{"compound": "KSbS2", "space_group": "#166", "expt.": "KSbS2 (C2/c): density = 3.19 g/cm³ (direct density measurement)", "method": "DFT (PBE)", "density [g/cm³]": 3.509, "mean distance to the nearest neighbour [Å]": 2.904, "lattice constant a [Å]": 4.068, "lattice constant c [Å]": 22.28, "mean distance from the Sb site to its 6 nearest neighbours [Å]": 2.803}
{"compound": "HfPtS4 (hafnium platinum sulfide)", "space_group": "#10", "system": "+1% uniaxial strain along [100]", "method": "PBE+D3(BJ)", "volume [Å³ per atom]": 19.9}
{"compound": "WMoO6 (tungsten molybdenum oxide)", "space_group": "#38", "system": "-1.5% uniaxial strain along [010]", "method": "r2SCAN meta-GGA", "energy relative to the unstrained cell [meV/atom]": 1.416, "uniaxial stress, positive in tension [GPa]": -1.909}
{"compound": "1T-SnS2", "system": "+1% uniaxial strain along [1-100]", "expt.": "unstrained SnS2 (CdI2-type layered, P-3m1): a = 3.67 Å (single crystal, HRTEM); unstrained SnS2 (berndtite, P-3m1): density = 4.5 g/cm³ (synthetic)", "method": "PBE+D3(BJ)", "lattice constant a [Å]": 3.693, "lattice constant c [Å]": 5.779, "density [g/cm³]": 4.475, "mean distance to the nearest neighbour [Å]": 2.582, "shortest distance from S to its first shell of neighbours [Å]": 2.582, "longest distance from S to its first shell of neighbours [Å]": 2.596}